DFT results

r2SCAN run on wurtzite InP, ε = +1.5% along [1-100], all other strain components zero finished: average nearest-neighbour interatomic distance = 2.567 Å, d_min(P–first shell) = 2.567 Å, distance from phosphorus to the furthest atom in its first coordination sphere = 2.575 Å
HSE06 run on CdBr3 (space group C2) (remark: doubtful: it relaxed to a cell whose proportions differ from the given one's by over 8%) finished: heat of formation = -0.8 eV atom⁻¹
r²SCANh run on Mg5ZnTe6 (space group P31m) finished: computed band gap = 3.4 eV
PET-OMat-S (machine-learned potential) run on HfTi2Li3 (space group P4/mmm) finished: heat of formation = 0.5 eV atom⁻¹
r²SCAN+rVV10 run on ZnTlAlS3Te (space group P1) finished: computed band gap = 1.1 eV
r2SCAN run on Ag3Ga (space group P-6m2) finished: elastic Debye temperature θD = 227.7 K
LDA run on HfAuZn2 (space group F-43m) finished: wavenumber of the lowest-lying optical phonon at the Brillouin zone centre (negative if imaginary) = 119.2 1/cm
SCAN0 run on Cu2ZnIn2Se5 (space group Cm), at the lattice parameters of Cu2CdIn2Se5 finished: computed direct gap Eg,dir = 1.391 eV
HSE06 run on Rb4Pd2SeS3 (space group Cm) (remark: doubtful) finished: orientationally averaged effective hole mass (harmonic average) = 1.149 m₀
HSE06 run on ordered Ba0.8Sr0.2Te (space group R-3m) finished: volume per atom = 42 Å3/atom
PBEsol run on Zn2CdTe3 (space group Cmc2_1) finished: wavenumber of the lowest-lying optical phonon at the Brillouin zone centre (negative if imaginary) = 34.22 1/cm
SevenNet-0 (machine-learned potential) run on Ti2CSb (space group P63/mmc) finished: wavenumber of the lowest-lying optical phonon at the Brillouin zone centre (negative if imaginary) = 63.00 1/cm
PBEsol run on ordered Ga0.5Al0.5P (space group Cm), at the lattice parameters of GaAlAs2 (remark: doubtful) finished: total (electronic + ionic) dielectric constant = 13
HSE06 run on inverse perovskite Sc3InN, -2.4% axial strain in the [110] direction finished: volume per atom = 17 Å3/atom [experiment: unstrained Sc3InN (Pm-3m): volume 17.60 Å³/atom (diffraction)]
PBEsol run on Cs2Rb2AuBr3 (space group Cmmm) finished: orientationally averaged electronic relative permittivity εr,∞ = 2.903, n∞ (orientational average) = 1.704
WC run on MoRh2 (space group Cmcm) finished: computed band gap = 0.0 eV [experiment: MoRh2 (ε, hexagonal, P63/mmc): band gap 0 eV (a metal, no gap)]